Formula; Space group; System; Method; Magnetic moment [Bohr magnetons per atom]; measured
TlFeHfF7; Cmcm; -; r2SCAN meta-GGA; 0.40; -
Sr2RuNbO6; C2/m; -; RPBE; 0.10; -
TiTa3Co8; P-4m2; -; DFT (PBE); 0.23; -
MoMnO4; Cmmm; -; rVV10; 0.65; -
LuLaFe4; F-43m; -; r²SCAN+rVV10; 1.34; -
Ba2RhCrO5; Fmmm; -; r2SCAN meta-GGA; 0.08; -
NaRh3Cr2O8; R3m; -; r2SCAN meta-GGA; 0.00; -
MgCoO2; Pmmm; (100) in-plane biaxial strain of +2%, no out-of-plane cell relaxation; DFT-LDA; 0.00; -
manganese diboride (MnB2); P6/mmm; (0001) in-plane biaxial strain of +3%, no out-of-plane cell relaxation; AM05; 0.00; unstrained MnB2 (P6/mmm): saturation moment per atom = 0.19 μB (per Mn atom, corrected for Mn3B4 impurity)
Fe2PtNi; Pmmm; +3% biaxial strain in the (001) plane; r2SCAN meta-GGA; 1.82; -
VAlO3; R-3; -4.5% (0001) biaxial strain; DFT (PBE); 0.20; -
Cu2ZnSiO4; P-3m1; -; DFT (PBE); 0.00; -
SrMn3O6; C2/m; -; PBE+U; 1.10; -
FeCo2Ni; P4/mmm; +3.6% (001) biaxial strain; DFT-LDA; 1.48; -
Co2PdPtCu4; P4mm; -; r2SCAN meta-GGA; 0.51; -
EuSi3; P4/mmm; -; optB88-vdW+U; 0.00; -
RbMo2NiO7; P2/c; -; PBE+U; 0.27; -
MnCo4Ni3; P-4m2; -; DFT (PBEsol); 1.35; -
TiV2NbO8; Pm; uniaxially strained by -1.5% along [001]; DFT-LDA; 0.21; -
Ba4AlFeNb2O12; Amm2; under uniaxial strain of +4.5% in the [010] direction, other dimensions fixed; vdW-DF-cx; 0.25; -
Mn2SeTe; P-6m2; -; r2SCAN meta-GGA; 0.00; -
Mn3Ni2AgP3; Amm2; -0.8% biaxial strain in the (001) plane; DFT-LDA; 0.65; -
CoFePtNi; Pmmm; -; LDA (VWN); 1.37; Fe0.25Co0.25Ni0.25Pt0.25 (alloy, Fm-3m): saturation moment per atom = 1.464 μB (magnetization isotherm at 50 K)
TaCrN2; P3m1; -; SCAN; 0.37; -